Calculated properties

Crystal  Symmetry  Case  expt.  Theory  Remark  Result
HfWCN  Pmn21  -  -  PBE  doubtful: it includes the strain energy of another functional's geometry  formation energy -0.56 eV per atom
CuCd2MgO4  P3m1  -  -  MACE-MPA-0 (machine-learned potential)  -  lowest optical phonon at the zone centre (negative if imaginary) 34.94 cm⁻¹
Pt3TiS4Se4  P2/m  -  -  rVV10  -  density 7.127 g/cm³; mean distance to the nearest neighbour 2.507 Å; lattice constant a 6.258 Å; lattice constant b 3.657 Å; lattice constant c 10.97 Å; β of the conventional cell 90.69 °
L11 CuPt  R-3m  -  -  PBEsol  -  volume 13.4 Å³ per atom
TaSi7C8  R3m  -  -  MACE-MPA-0 (machine-learned potential)  -  lowest optical phonon at the zone centre (negative if imaginary) 62.09 cm⁻¹
tetragonal WSi2  I4/mmm  -  a = 3.212, c = 7.88 Å (tetragonal), density = 9.87 g/cm³ (tetragonal, theoretical density)  PBE  -  lattice constant a 3.231 Å; lattice constant c 7.878 Å; density 9.692 g/cm³; mean distance to the nearest neighbour 2.616 Å
zincblende cadmium(II) selenide  -  biaxial ε_∥ = +1%, (001) plane  unstrained CdSe (zincblende, F-43m): band gap = 1.7 eV (300 K)  r2SCAN+rVV10  -  calculated band gap 0.94 eV
CaI2  P63mc  on the lattice of CdI2  unstrained CaI2 (P-3m1): refractive index = 1.8 (at 410 nm)  PBE+D3(BJ)  -  lowest optical phonon at the zone centre (negative if imaginary) 25.86 cm⁻¹; mean electronic relative permittivity 4.326; long-wavelength refractive index (mean over directions) 2.080; birefringence (extraordinary less ordinary index) -0.017
Cs4Si3S3  Fmm2  -  -  SCAN  -  density of states within about 0.2 eV of the Fermi level 0.258 states/eV per atom
GaInSe2  -  atomically thin sheet  -  PBE0@PBE  -  ionization potential 6.66 eV
AlGaCo2  P4/mmm  -  -  PBE  -  density of states within about 0.2 eV of the Fermi level 0.561 states/eV per atom; mean Fermi velocity 2.417 10⁵ m/s
ZrHfSi2  Pmc21  -  -  PBEsol  -  density of states within about 0.2 eV of the Fermi level 0.254 states/eV per atom
vacancy-ordered double perovskite Rb2SnCl6  Fm-3m  -  -  AM05  doubtful  hole mass (harmonic mean over directions) 1.645 m_e
LuAg2GaO4  P1  -  -  LDA  doubtful: it includes the strain energy of another functional's geometry  energy relative to the C2/m order -11.39 meV/atom
Pt2Co3Re3  P-6m2  -  -  PBEsol  -  net magnetic moment 0.32 μB per atom
Fe2GaP  P21  +4.5% biaxial strain in the (001) plane  -  r2SCAN+rVV10  -  net magnetic moment 0.68 μB per atom
InBSb2  P-4m2  -  -  r²SCAN  -  lattice constant a 4.096 Å; lattice constant c 6.190 Å; density 5.903 g/cm³; mean distance to the nearest neighbour 2.486 Å; shortest distance from B to its first shell of neighbours 2.394 Å; longest distance from B to its first shell of neighbours 2.394 Å
CaSrO2  R-3m  -  -  LDA  -  lowest optical phonon at the zone centre (negative if imaginary) 146.4 cm⁻¹; mean electronic relative permittivity 3.915; long-wavelength refractive index (mean over directions) 1.979; birefringence (extraordinary less ordinary index) 0.002
WTaZrN3  P3m1  -  -  PET-OMAD-S (machine-learned potential)  -  volume 10.7 Å³ per atom
AlB3N4  Imm2  at 2 GPa  -  GFN1-xTB (tight binding)  doubtful: it relaxed to a cell whose proportions differ from the given one's by over 8%  hole mass (harmonic mean over directions) 1.340 m_e
zincblende indium monobismuthide  -  -  InBi (P4/nmm): volume = 29.88 Å³/atom (diffraction)  optB88-vdW  -  volume 40.8 Å³ per atom
MoCSi  I4mm  biaxial ε_∥ = -1.6%, (001) plane  -  PBEsol  -  lattice constant a 2.830 Å; lattice constant c 8.347 Å; density 6.758 g/cm³; mean distance to the nearest neighbour 2.259 Å; shortest distance from C to its first shell of neighbours 2.167 Å; longest distance from C to its first shell of neighbours 2.167 Å
TiHfCN  P4/mmm  +0.8% uniaxial strain along [001]  -  r²SCAN  without LO-TO splitting  highest zone-center phonon frequency 607 cm⁻¹
TiPbBa2O6  Fm-3m  -  -  LAK  doubtful  hole mass (harmonic mean over directions) 1.280 m_e
NiTiZr2Si4  Pm  -3% uniaxial deformation along [010], cell otherwise fixed  -  PBE  -  mean distance to the nearest neighbour 2.478 Å; shortest distance from Zr to its first shell of neighbours 2.666 Å; longest distance from Zr to its first shell of neighbours 3.479 Å
Pt2S2SeTe  Pm  -  -  PBE+D3(BJ)  -  density 9.453 g/cm³; mean distance to the nearest neighbour 2.462 Å; lattice constant a 5.318 Å; lattice constant b 3.701 Å; lattice constant c 11.80 Å; β of the conventional cell 90.15 °
yttrium orthoscandate  P2/m  biaxial ε_∥ = -1%, (001) plane  -  LDA  -  mean electron effective mass 1.05 electron masses
Ag2BaAs2  I4/mmm  -  -  PBEsol+SOC  -  density of states within about 0.2 eV of the Fermi level 0.414 states/eV per atom
rhombohedral KNbO3  R3m  -  KNbO3 (Amm2): static permittivity = 700 (293 K, approximate value)  PBE  -  static dielectric constant 27.6
TaHfC2  P4/mmm  -  -  WC  -  volume 11.6 Å³ per atom
tantalum(V) oxide  Pmmn  biaxial ε_∥ = -1.5%, (100) plane  unstrained Ta2O5 (rhombic): density = 8.2 g/cm³  PBE  -  lattice constant a 3.913 Å; lattice constant b 12.93 Å; lattice constant c 3.847 Å; density 7.541 g/cm³; mean distance to the nearest neighbour 1.940 Å; shortest distance from Ta to its first shell of neighbours 1.903 Å
Mg2CeLa  Fm-3m  +1% biaxial strain in the (001) plane  -  LDA  -  net magnetic moment 0.23 μB per atom